## ScAlC (space group No. 63)
r2SCAN results
ρ(300 K): 20.0 micro-ohm cm

## PtCdIn (space group I4/mmm)
PBEsol results
ρ(300 K): 8.8 micro-ohm cm

## Li3Y3PbBi2 (space group P-6m2)
r2SCAN results
ρ(300 K): 60.7 micro-ohm cm

## Nb2CS MAX phase (space group No. 194)
PBEsol results
ρ(300 K): 27.4 micro-ohm cm

## Li3Pd2Pt (space group R-3c)
r2SCAN results
ρ(300 K): 4.1 micro-ohm cm

## RaPtSb (space group No. 187)
PBEsol results
ρ(300 K): 60.5 micro-ohm cm

## RbCu2Te2 (space group No. 139)
r2SCAN results
ρ(300 K): 42.1 micro-ohm cm

## V3IrB4 (space group No. 119)
PBEsol results
ρ(300 K): 41.7 micro-ohm cm

## Sc2H3 (space group No. 115)
PBEsol results
ρ(300 K): 26.0 micro-ohm cm

## SrAu2Si2 (space group I4/mmm)
PBEsol results
ρ(300 K): 15.2 micro-ohm cm

## BaBi3 (space group No. 221)
PBEsol results
ρ(300 K): 42.9 micro-ohm cm
measured: BaBi3 (P4/mmm): resistivity = 160 μΩ cm (single crystal, 295 K, four-probe dc)

## NaPdH2 (space group P4/mmm)
PBEsol results
ρ(300 K): 4.3 micro-ohm cm

## BaPdSb2 (space group Cmcm)
PBEsol results
ρ(300 K): 33.3 micro-ohm cm

## LaCuGa3 (space group I4mm)
r2SCAN results
ρ(300 K): 19.9 micro-ohm cm

## YbGa2 (space group No. 194)
PBEsol results
ρ(300 K): 18.2 micro-ohm cm

## Ir2P (space group Fm-3m)
r2SCAN results
ρ(300 K): 3.8 micro-ohm cm

## Ni3Sb (space group No. 139)
PBEsol results
ρ(300 K): 13.9 micro-ohm cm

## NiPtZn2 (space group No. 47)
PBEsol results
ρ(300 K): 3.9 micro-ohm cm

## VMo2P3 (space group P-62m)
r2SCAN results
ρ(300 K): 21.3 micro-ohm cm

## Y2B3H (space group No. 166)
r2SCAN results
ρ(300 K): 24.1 micro-ohm cm

## SbTe2 (space group P-3m1)
r2SCAN results
ρ(300 K): 65.6 micro-ohm cm

## CsRhGe (space group No. 129)
r2SCAN results
ρ(300 K): 70.3 micro-ohm cm

## La2AlSiH3 (space group No. 6)
PBEsol results
ρ(300 K): 27.9 micro-ohm cm

## delta′-Ti2N
PBEsol results
ρ(300 K): 31.9 micro-ohm cm